With LDA, we obtain for rutile ZnF2 in P42/mnm a calculated band gap of 3.26 eV. As measured, ZnF2 (P42/mnm) has a band gap of 7.0 eV. Calculations on AlIn2Cu3O6 in P-3m1 ((10-10) biaxial strain, ε∥ = +1%, ε⊥ = 0) with PBEsol (remark: doubtful) yield a hole mass (harmonic mean over directions) of 2.342 m_e. With PBE, we obtain for CoNi3Si4 in Pm a shortest distance from Ni to its first shell of neighbours of 2.276 Å and a longest distance from Ni to its first shell of neighbours of 2.723 Å. With rev-vdW-DF2, we obtain for 2H-WS2 in P63/mmc (at 0.5 GPa) a density of 7.716 g/cm³, a mean distance to the nearest neighbour of 2.415 Å and a shortest distance from W to another atom of 2.415 Å. Experiment gives WS2 (P63/mmc) at ambient pressure a density of 7.73 g/cm³. Calculations on HfZrCN in Cm (+2% equibiaxial strain in (010)) with CHGNet 0.3.0 (machine-learned potential) yield an energy relative to the unstrained cell of 9.343 meV/atom and a mean in-plane stress, positive in tension of 5.985 GPa. Calculations on Rh9SmGd2 in R-3m with PBE+U yield a lattice constant a of 5.296 Å and a lattice constant c of 26.31 Å. With PET-MAD-S 1.6 (machine-learned potential), we obtain for high-temperature clinoenstatite (MgSiO3) (-2% axial strain in the [001] direction) a volume of 10.7 Å³/atom. Experiment gives unstrained MgSiO3 (Pbca) a volume of 10.39 Å³/atom (diffraction). With SevenNet-l3i5 (machine-learned potential), we obtain for SnGeSi in C2/m (-0.5% equibiaxial strain in (001)) a volume of 25.7 Å³/atom. With WC, we obtain for Ni3IrGe4 in P21/m a density of states within about 0.4 eV of the Fermi level of 0.366 states/eV per atom. Calculations on KBiS2 in R-3m (P2/m order with 50% unlike pairs) with MACE-MPA-0+D3(BJ) (machine-learned potential) yield a volume of 26.6 Å³/atom. In experiments on KBiS2 (R-3m), the volume is 27.18 Å³/atom (293 K, diffraction). With PBEsol, we obtain for Co4V4N in Imm2 a density of states within about 0.2 eV of the Fermi level of 1.168 states/eV per atom, a spin polarisation near the Fermi level of -9.65 % and a largest spin moment on one atom of 0.374 μB. With PBE, we obtain for InV4C3 in P63/mmc (+1.5% equibiaxial strain in (0001)) a density of states within about 0.4 eV of the Fermi level of 0.538 states/eV per atom, an energy relative to the unstrained cell of 7.031 meV/atom and a mean in-plane stress, positive in tension of 6.596 GPa. Calculations on HgSO4 in F-43m with HSE06 yield a calculated band gap of 3.40 eV. In the lab, HgSO4 (Pmn21) shows a band gap of 4.13 eV (298 K, UV-Vis-NIR transmittance). Calculations on ordered Cd0.5Zn0.5Se0.5S0.5 in Pmm2 with PBE0+D4 yield a calculated band gap of 2.55 eV. In experiments on Cd0.5Zn0.5Se0.5S0.5 (wurtzite, P63mc), the band gap is 2.45 eV (film, 300 K, optical transmission). With PBE, we obtain for Ti2MnIr in P4/mmm a calculated band gap of 0.00 eV. Calculations on CdMn5Se in P4/mmm with PET-OMat-S (machine-learned potential) yield an energy of formation of 0.28 eV/atom.